First-principles data

With HSE06, we obtain for NaCuHgSnSe4 [I-4] (+1.2% biaxial strain in the (110) plane) a calculated smallest direct gap of 0.901 eV, an energy relative to the unstrained cell of 1.438 meV/atom and a mean in-plane stress, positive in tension of 0.841 GPa.

With MS2, we obtain for zinc-blende GeSi (+1.2% uniaxial deformation along [001]) a calculated smallest direct gap of 2.422 eV.

With DD-r²SCANH, we obtain for ClF3Pt2Te2 [#1] a calculated smallest direct gap of 2.384 eV.

With DD-RSH-CAM, we obtain for Cd2Hg2ZnS5 [R3m] (-0.75% biaxial strain in the (0001) plane) a calculated smallest direct gap of 1.449 eV.

Calculations on Ga2In5P7 [#119] with HSE06 yield a calculated smallest direct gap of 1.567 eV and a hole mass (harmonic mean over directions) of 0.205 m_e.

Calculations on Al2InNP2 [#156] (P = 8 GPa) with PBE0 yield a calculated smallest direct gap of 1.768 eV.

With HSE06+D3(BJ), we obtain for S3SiTl [#162] (+1.5% (0001) biaxial strain, out-of-plane dimension fixed) a calculated smallest direct gap of 1.709 eV, an energy relative to the unstrained cell of 4.502 meV/atom and a mean in-plane stress, positive in tension of 2.183 GPa.

With r²SCANh, we obtain for MgZn4S3Te2 [I-4m2] a calculated smallest direct gap of 2.455 eV.

With HSE06, we obtain for Al2GaN3 [#44] a calculated smallest direct gap of 4.611 eV. Experiment gives Al2GaN3 (alloy, P63mc) a band gap of 4.87 eV (film, optical transmittance and reflectance).

With HSE06, we obtain for C4CuGaN4 [#215] (uniaxial strain ∥ [111]: +1.5%, transverse dimensions constant) a calculated smallest direct gap of 4.752 eV.

Calculations on Ge3Si7 [#160] (+1.5% (0001) biaxial strain, out-of-plane dimension fixed) with LDA yield a calculated smallest direct gap of 0.799 eV.

Calculations on SnSi4 [R-3m] with LDA (remark: doubtful: the gap is so narrow that the bands may be crossed or inverted) yield a calculated smallest direct gap of 0.301 eV.

With SG4, we obtain for Sr4TiSnO8 [C2/m] a calculated smallest direct gap of 3.313 eV.

Calculations on GaAl4P5 [I-4m2] with HLE16 yield a calculated smallest direct gap of 2.773 eV.

Calculations on AlAs4GaMgSn [#82] (P = 4 GPa) with HSE06 yield a calculated smallest direct gap of 1.870 eV.

With BLYP, we obtain for Li2MgZnSb2 [P-4m2] a calculated smallest direct gap of 0.600 eV.

Calculations on InBiTe2 [R3m] with RS-DDH+SOC (remark: doubtful: the gap is so narrow that the bands may be crossed or inverted) yield a calculated smallest direct gap of 0.099 eV.

With mTASK, we obtain for AgCN [#183] a calculated smallest direct gap of 4.455 eV.

Calculations on ReO3-type CaF6Zr with r²SCAN+rVV10+SOC yield a calculated smallest direct gap of 7.676 eV.

Calculations on CaO3Si [#74] with WC yield a calculated smallest direct gap of 4.192 eV.

With revM06, we obtain for CaK4Se2SnTe2 [#6] a calculated smallest direct gap of 3.205 eV.

With PBEsol+D3, we obtain for wurtzite CSi a calculated smallest direct gap of 3.853 eV. In the lab, CSi (3C, F-43m) shows a smallest direct gap of 6.0 eV (298 K).

Calculations on Ba4CaSe5 [#166] (in the unit cell of Ba4CaTe5) with HSE06 yield a calculated smallest direct gap of 3.062 eV.

Calculations on GeSi7 [P-4m2] (+1.5% biaxial strain in the (001) plane) with r²SCAN yield a calculated smallest direct gap of 0.650 eV.